Simulation summary

Formula  Space group  Case  lab value  Method  Remark  Result
Cd4SnSeTe4  P4mm  -  -  rev-vdW-DF2  doubtful: the cell's symmetry or starting geometry may have kept it from a lower structure  ΔEf 0.0 eV/atom
Mg3ZnO4 (magnesium zinc oxide)  Pm-3m, #221  sheared by +1.2% between the [001] and [110] axes  -  r²SCAN  -  E_strain 0.592 meV atom⁻¹; shear stress component 1.675 GPa
4H-silicon carbide  -  under 15 GPa pressure  SiC (R3m) at ambient pressure: volume = 10.35 Å³/atom (diffraction)  MACE-MPA-0 (machine-learned potential)  -  volume 10 Å3/atom
RuCoNiGe6  P3m1  -  -  MACE-MPA-0 (machine-learned potential)  -  volume 16 Å3/atom
ZnCd3SSe3  Pm, #6  +2.4% (001) biaxial strain, out-of-plane dimension fixed  -  PET-OMat-S (machine-learned potential)  -  E_strain 10.27 meV atom⁻¹; average in-plane stress (tensile positive) 2.384 GPa
ScGaN2 (scandium gallium nitride)  R-3m, #166  -  -  GGA-PBEsol  -  lowest optical phonon frequency at Γ (imaginary shown as negative) 134.9 cm-1; orientationally averaged electronic relative permittivity εr,∞ 8.986
Ga2PSb  R3m, #160  -  -  r²SCAN  doubtful: it includes the strain energy of another functional's geometry  ΔEf -0.3 eV/atom
Ga5AlAs6 (gallium aluminum arsenide)  P3m1, #156  -  -  GGA-PBE  -  calculated lowest direct band-gap energy E_dir 0.567 eV
Cu2SSe  P-6m2, #187  -  -  r²SCAN  -  density of states within about 0.2 eV of the Fermi energy 0.721 states/eV per atom; mean Fermi speed 4.351 10⁵ m/s
ZnS  P3m1  -  ZnS (phase not stated): electron mass = 0.28 m_e (at Γ)  GGA-PBEsol  -  electron effective mass 0.17 m0
Ti2N2O  Cc, #9  -  -  GGA-PBEsol  -  ΔEf -2.0 eV/atom
TiAlB4  Pmmm  -  -  PET-OMat-S (machine-learned potential)  -  bulk modulus B0 218 GPa
ScBiSeTe2  -  atomically thin sheet, +4.8% uniaxial strain along the shortest lattice vector, other dimensions fixed  -  HSEsol  -  calculated lowest direct band-gap energy E_dir 1.479 eV
Al2GaP2Sb  P3m1, #156  -  -  GGA-PBEsol  -  calculated energy band gap 0.0 eV
rutile VO2  P42/mnm  at 3 GPa  -  GGA-PBE  -  net spin moment 0.3 μB/atom
Co-Ni-Cu compound CoNi2Cu  P2/m, #10  uniaxial strain ε = -2.4% along [010]  -  GGA-PBEsol  -  calculated energy band gap 0.0 eV
ZrTiV2O8 (zirconium titanium vanadium oxide)  C222, #21  -1.5% [100] uniaxial strain, lateral dimensions fixed  -  PET-OMat-S (machine-learned potential)  -  E_strain 2.270 meV atom⁻¹; stress along the uniaxial loading direction (positive for tension) -4.003 GPa
Cd2ZnSe3 (cadmium zinc selenide)  I-4m2, #119  +3% (001) biaxial strain, out-of-plane dimension fixed  -  GGA-PBE  -  electron effective mass 0.05 m0
InB2N3  Cmc2_1, #36  (100)-plane biaxial strain: -0.75%  -  PET-OMAD-S (machine-learned potential)  -  lowest optical phonon frequency at Γ (imaginary shown as negative) 95.49 cm-1
SnSi3Se8  Pmmm, #47  -  -  GGA-PBEsol  -  volume 23 Å3/atom
Mn2PCl  P3m1, #156  nonmagnetic calculation  -  GGA-PBEsol  -  cell length a 2.827 Å; unit-cell edge length c 7.373 Å; mass density 5.736 g/cm^3; avg. NN distance rNN 2.194 Å
HfN  P-6m2  -  -  GGA-PBE  doubtful: it includes the strain energy of another functional's geometry  ΔE (vs. P63/mmc phase) 361.2 meV atom⁻¹
SnSi2O6  C222  on the lattice of GeSi2O6  -  GGA-PBE  -  calculated lowest direct band-gap energy E_dir 3.380 eV
LuScSi2O7  C2  +2.4% biaxial strain in the (100) plane  -  GGA-PBEsol  doubtful  hole effective mass (harmonic mean over directions) 3.043 m0
Mo2CB  R-3m, #166  -  -  LDA+SOC  -  density of states within about 0.2 eV of the Fermi energy 0.382 states/eV per atom; mean Fermi speed 3.992 10⁵ m/s
Nb5N6  P63/mcm  +2% biaxial strain in the (11-20) plane, other dimensions held  -  r²SCAN  -  calculated energy band gap 0.0 eV
Ti2SnO6 (titanium tin oxide)  C2, #5  (001)-plane biaxial strain: -1%  -  RPBE  -  calculated lowest direct band-gap energy E_dir 3.742 eV
ScFeB4 (scandium iron boride)  Pbam, #55  -  -  GGA-PBE  -  maximum spin magnetic moment on a single atom 0.000 μ_B
HfSiC2  P6_3mc, #186  -  -  mBJ  -  electron effective mass 0.65 m0
Cd2SnSe3 (cadmium tin selenide)  P-3m1, #164  -  -  GGA-PBE  -  ΔEf -0.5 eV/atom
Al2In2PAs3  Pmm2, #25  -  -  GGA-PBEsol  -  polycrystalline shear wave velocity 2.723 km s⁻¹; elastic Debye temperature θD 310.4 K
CdZnTe2 (cadmium zinc telluride)  Pmn2_1, #31  (001)-plane biaxial strain: +1%  -  MACE-MPA-0 (machine-learned potential)  -  volume 34 Å3/atom